1. LiVPtZn [F-43m]: HSE12+SOC calculated min. direct gap 0.827 eV
2. trigonal CoZnKH6 [P312], at the lattice parameters of RbZnCoH6: r2SCAN calculated min. direct gap 2.241 eV
3. NaCuCdS2 [P3m1], at 6 GPa: AM05 calculated min. direct gap 0.350 eV
4. triclinic CF5NS2 [P-1], +1% (100) biaxial strain: rev-vdW-DF2 calculated min. direct gap 2.750 eV
5. monoclinic NbTlOBr4 [C2], +1.6% equibiaxial strain in (010), other strain components zero: r2SCAN+rVV10 calculated min. direct gap 1.653 eV
6. orthorhombic SnPb2S3 [Pmmn], +1% (001) biaxial strain: mBJ calculated min. direct gap 1.373 eV
7. orthorhombic Nb2BaO6 [Pbcn]: HSE06 calculated min. direct gap 5.122 eV [lab value: Nb2BaO6 (C2221): band gap 3.77 eV (powder, diffuse reflectance)]
8. wurtzite CdTe [P63mc]: WC calculated min. direct gap 0.562 eV [lab value: CdTe (wurtzite, P63mc): band gap 1.53 eV (nanostructure, micro-photoluminescence)]
9. monoclinic CuKRbP [P21/m]: TPSSh calculated min. direct gap 1.789 eV
10. rhombohedral Al6GaSb4As3 [R3m], +3% (0001) biaxial strain: SCAN0 calculated min. direct gap 1.528 eV
11. hexagonal GeC [P63/mmc], -1.2% uniaxial strain parallel to [0001]: HSEsol calculated min. direct gap 1.054 eV
12. monoclinic C4H4N8O2 [P21/c], at 3 GPa: MGGAC calculated min. direct gap 2.626 eV
13. trigonal Mg6Ca3Sb2PAs3 [P31m]: evGW0@r2SCAN calculated min. direct gap 2.537 eV
14. Rb3NbCO8 [Cm]: HSE06 calculated min. direct gap 5.656 eV
15. InGa6As7 [R3m]: r2SCAN calculated min. direct gap 0.459 eV
16. cubic Be3MgSe4 [P-43m], +3% equibiaxial strain in (001), other strain components zero: HSE06 calculated min. direct gap 3.576 eV, harmonic mean of the directional hole effective masses 0.478 m₀, strain energy 16.29 meV/atom, average of the two in-plane principal stresses (tension taken as positive) 4.295 GPa
17. Ba2BiTaO6 [C2/m]: HSE06 calculated min. direct gap 3.598 eV, median energy of optical transitions 8.569 eV [lab value: Ba2BiTaO6 (R-3): band gap 3.2 eV (film, 40 nm, optical absorption)]
18. orthorhombic C2N2S2Se [Pnma], +3.6% equibiaxial strain in (001), other strain components zero: HISS calculated min. direct gap 4.006 eV, harmonic mean of the directional hole effective masses 2.396 m₀
19. trigonal Hg2Cd2SSe3 [P3m1]: ωB97X calculated min. direct gap 4.724 eV
20. La2Y3LuO9 [P3m1], +1.6% biaxial strain in the (10-10) plane, other dimensions held: optPBE-vdW calculated min. direct gap 4.082 eV
21. triclinic C3H6N8 [P-1], +2% (001) biaxial strain: LDA calculated min. direct gap 4.110 eV
22. monoclinic LuK3H2F4 [C2/m], at the lattice parameters of K3ScH2F4: r2SCAN+rVV10 calculated min. direct gap 4.862 eV
23. LN-type SnZnO3: r2SCAN calculated min. direct gap 1.966 eV [lab value: band gap 3.4 eV]
24. trigonal ZnCd2Mg3Se6 [P3m1]: HSE06 calculated min. direct gap 2.166 eV